Simulation summary

PtC10N2H10Cl4 (C2/m)
functional: r2SCAN+rVV10
distance to the convex hull: 188 meV atom⁻¹
cohesive energy (E_coh): 4.73 eV atom⁻¹
ρ_calc: 2.69 g/cm3
energy of formation including the spin-orbit interaction: -0.228 eV atom⁻¹

InAlTe3 (Cc)
functional: r2SCAN+rVV10 shifted to the HSE06 gap
theoretical onset energy in excess of the band gap Eg: 0.33 eV
absorption threshold for vertical transitions at α = 10 μm⁻¹: 2.23 eV
linear absorption coefficient (direct transitions, 589 nm): 5.2 per μm
ideal solar cell efficiency η (thickness L = 0.5 μm, direct absorption): 19.4 %

hexagonal GeVS2 (P63/mmc)
functional: HSE06
theoretical VBM–CBM gap: 0.0 eV

rhombohedral Al17Mg2 (R-3m)
functional: r²SCAN
principal component of the electric field gradient at the magnesium site: 0.75 ×10²¹ V/m²
magnesium electric field gradient (EFG) asymmetry parameter: 0.00
Mg quadrupolar coupling constant CQ (absolute value): 3.59 MHz
highest Mg NQR frequency: 1.08 MHz

orthorhombic Nb2O14S3 (Pna21)
functional: r²SCAN
hole eff. mass (a direction): 18 m₀
c-axis hole effective mass: 47 m₀

monoclinic PtCoCl6 (C2/c)
functional: HSE06
theoretical VBM–CBM gap: 3.1 eV

Zr6AgBi (Fmmm)
functional: r²SCAN
principal component of the electric field gradient at the silver site: 11.4 ×10²¹ V/m²
silver electric field gradient (EFG) asymmetry parameter: 0.66
principal component of the electric field gradient at the bismuth site: -19.4 ×10²¹ V/m²
bismuth electric field gradient (EFG) asymmetry parameter: 0.62
Bi quadrupolar coupling constant CQ (absolute value): 198 MHz
highest Bi NQR frequency: 32.0 MHz

monoclinic Ga2Cu4Y2Ca (C2/m)
functional: r²SCAN
reflectance at a wavelength of 450 nm: 50 %
reflectance at a wavelength of 550 nm: 64 %
reflectance at a wavelength of 633 nm: 66 %
reflectance at a wavelength of 650 nm: 66 %

orthorhombic Au3AgCs4 (Pmm2)
functional: HSE06
theoretical VBM–CBM gap: 0.0 eV

C6H9NO5S (P21)
functional: r2SCAN+rVV10
theoretical VBM–CBM gap: 4.0 eV

tetragonal CuPt6Rh (P4/mmm)
functional: r²SCAN
average Bader volume of Rh: 13.3 Å3
average Bader volume of Pt: 15.7 Å3
average Bader volume of Cu: 10.0 Å3

tetragonal Pd9Hf2Te (P4/mmm)
functional: r²SCAN
interband imaginary permittivity ε″ at 3 eV: 20
interband imaginary permittivity ε″ at 5 eV: 8.4

Ba2CuNpS5 (Cmc21)
functional: r2SCAN+rVV10
Ba 5p PDOS per atom integrated over occupied states: 6.0
barycentre of the filled part of the Ba 5p band referenced to the valence band edge Ev: -12.23 eV
Cu 3d PDOS per atom integrated over occupied states: 9.6
barycentre of the filled part of the Cu 3d band referenced to the valence band edge Ev: -2.06 eV
Np 6d PDOS per atom integrated over occupied states: 2.5
Np 5f PDOS per atom integrated over occupied states: 3.9

monoclinic ordered Hf2CuAs0.5P0.5 (Pm)
functional: r²SCAN
As 4p PDOS per atom integrated over occupied states: 3.8
barycentre of the filled part of the As 4p band referenced to the Fermi energy: -4.51 eV
P 3p PDOS per atom integrated over occupied states: 3.8
barycentre of the filled part of the P 3p band referenced to the Fermi energy: -4.65 eV

hexagonal UPr3O6Cl3 (P63/m)
functional: r²SCAN
principal component of the electric field gradient at the uranium site: -106 ×10²¹ V/m²
uranium electric field gradient (EFG) asymmetry parameter: 0.00
principal component of the electric field gradient at the oxygen site: 1.14 ×10²¹ V/m²
oxygen electric field gradient (EFG) asymmetry parameter: 0.19
O quadrupolar coupling constant CQ (absolute value): 0.707 MHz
highest O NQR frequency: 0.211 MHz

Sc4TaCo5 (P4/mmm)
functional: r²SCAN
principal component of the electric field gradient at the tantalum site: 15.3 ×10²¹ V/m²
tantalum electric field gradient (EFG) asymmetry parameter: 0.00
Ta quadrupolar coupling constant CQ (absolute value): 1176 MHz
highest Ta NQR frequency: 252 MHz

Y6Ag2Zn (Immm)
functional: r²SCAN
E_f: -0.2 eV atom⁻¹

MnSn4Se5 (I4)
functional: HSE06
theoretical smallest direct band-gap energy Eg,dir: 0.76 eV
theoretical Eg^SOC: 0.59 eV

monoclinic Cs4PaO11C3 (C2/c)
functional: r²SCAN
E_f: -2.1 eV atom⁻¹

Ni12SnSb3 (P4/mmm), 121Sb Mössbauer spectrum
functional: r²SCAN
mean isomer shift δ with respect to InSb: 3.04 mm/s

tetragonal RhMnV2 (P4/mmm)
functional: r²SCAN
reflectance at a wavelength of 450 nm: 51 %
reflectance at a wavelength of 550 nm: 56 %
reflectance at a wavelength of 633 nm: 57 %
reflectance at a wavelength of 650 nm: 58 %

NaBaTiNbO6 (F-43m)
functional: r²SCAN
average volume per atom: 13 Å³ per atom

triclinic Ni2Co13 (P-1)
functional: r²SCAN
elastic stiffness C45: -49.9 GPa
elastic stiffness C46: 1.1 GPa
elastic stiffness C56: -0.6 GPa

tetragonal Al2VTi (P4/mmm)
functional: r²SCAN
ωp: 3.50 eV
r.m.s. Fermi speed: 4.04 ×10⁵ m/s
product of resistivity and mean free path: 17.3 ×10⁻¹⁶ Ω m²
plasma frequency along the direction where it is lowest: 3.29 eV
largest principal plasma frequency: 3.90 eV
resistivity–mean free path product along the best axis: 16.8 ×10⁻¹⁶ Ω m²

LiAgPb2F6 (R-3)
functional: r2SCAN+SOC
hole-band spin splitting: 0.00 meV
linear spin-splitting coefficient for holes: 0.00 eV Å
SOC-induced conduction-band spin splitting: 0.00 meV
spin-splitting coefficient α for conduction electrons: 0.00 eV Å

cubic PbZrO3 (Pm-3m)
functional: GW (G0W0@r2SCAN)
theoretical smallest direct band-gap energy Eg,dir: 3.64 eV
quasiparticle renormalization factor Z at the VBM: 0.74
CBM quasiparticle weight Z: 0.83
theoretical Eg^SOC: 3.23 eV
theoretical direct band gap with SOC: 3.24 eV

orthorhombic Ni8Ge2Si (Immm)
functional: r²SCAN
Fermi-level density of states: 0.42 per eV per atom

rhombohedral V6CN3 (R3)
functional: r²SCAN
ωp: 3.07 eV
r.m.s. Fermi speed: 2.91 ×10⁵ m/s
product of resistivity and mean free path: 15.6 ×10⁻¹⁶ Ω m²
plasma frequency along the direction where it is lowest: 2.98 eV
largest principal plasma frequency: 3.23 eV
resistivity–mean free path product along the best axis: 14.2 ×10⁻¹⁶ Ω m²

orthorhombic AlSrH5 (Pbcm)
functional: r²SCAN
average volume per atom: 10 Å³ per atom
observed: volume 10.49 Å³/atom (diffraction)

K2HgPaI6 (R3)
functional: r2SCAN+rVV10 shifted to the HSE06 gap
long-wavelength index of refraction: 1.80
ion-clamped dielectric constant: 3.25
refractive index n (λ = 589 nm): 1.85
optical birefringence (λ → ∞): 0.015
birefringence (λ = 589 nm): 0.018
Vd: 25

triclinic Hg2CuCsCl8 (P-1)
functional: r2SCAN+rVV10
distance to the convex hull: 52 meV atom⁻¹
cohesive energy (E_coh): 2.42 eV atom⁻¹
ρ_calc: 4.29 g/cm3
energy of formation including the spin-orbit interaction: -1.009 eV atom⁻¹

triclinic C10H8FNO4 (P-1)
functional: r2SCAN+rVV10 shifted to the HSE06 gap
index of refraction at 37° to the b-axis for a wavelength of 589 nm: 1.52
n(589 nm) at 6° from the a axis: 1.90
refractive index (589 nm, 37° from c): 3.19